crystal  space group  case  method  remark  result  expt.
MoWSi  F-43m  -  RPBE  -  average DOS within approximately ±0.2 eV of the Fermi level 0.731 states/eV per atom; average Fermi velocity 4.996 10⁵ m/s  -
Al2ScN3  I-4m2  -  DFT-LDA  -  formation energy from the elements -1.76 eV/atom  -
Ti3W5  R32  -  DFT (PBE)  -  theoretical band gap 0.00 eV  -
ZnTe  F-43m  -  PET-OMAD-S (machine-learned potential)  -  B0 49 GPa  bulk modulus = 51 GPa (cubic ZnS type, mean cation polyhedral modulus, equals crystal's by symmetry)
Ga2Cu  P-3m1  -  DFT (PBEsol)  -  lowest zone-center optical phonon frequency (negative if imaginary) 76.52 1/cm  -
NiCu3  Pmmm  -  r2SCAN meta-GGA  -  V/N 11.1 A^3/atom  -
zinc blende gallium monoarsenide  F-43m  (001) plane strained biaxially by -3%, remaining dimensions unchanged  DFT (PBE)  -  theoretical minimum direct band gap 0.447 eV  unstrained GaAs (F-43m): band gap = 1.43 eV (bulk)
face-centered cubic iridium  -  -  PW91  -  average DOS within approximately ±0.4 eV of the Fermi level 0.940 states/eV per atom  -
HfSiC2  R3m  (0001)-plane biaxial strain: +0.5%  DFT (PBEsol)  -  strain perpendicular to the (0001) plane -0.265 %  -
AuCu3-type Pd3Lu  -  -  DFT (PBEsol)  doubtful  average DOS within approximately ±0.2 eV of the Fermi level 0.558 states/eV per atom; average Fermi velocity 4.076 10⁵ m/s  -
TiW7  P-4m2  -  DFT (PBEsol)  -  formation energy from the elements 0.05 eV/atom  -
AlTiN2  P-4m2  -  DFT (PBEsol)  -  θD^el 698.2 K  -
hexagonal rhenium diboride  -  at p = 12 GPa  DFT (PBEsol)  -  relative volume variation -3.162 %  -
cubic Laves phase Pt2Ca  -  -  DFT (PBEsol)  -  density 13.00 g/cm³; mean distance to the closest neighbouring atom 2.843 angstrom; cell parameter a 7.603 angstrom; average Pt-site bond length (6 nearest neighbors) 2.688 angstrom  a = 7.629 Å (powder)
rock salt rubidium fluoride  -  -  GW (G₀W₀@PBE)  -  theoretical minimum direct band gap 9.111 eV  band gap = 10.3 eV (NaCl structure)
indium monochloride  Fm-3m  -  WC  -  directional harmonic mean hole mass ⟨1/mh*⟩⁻¹ 0.271 m0  -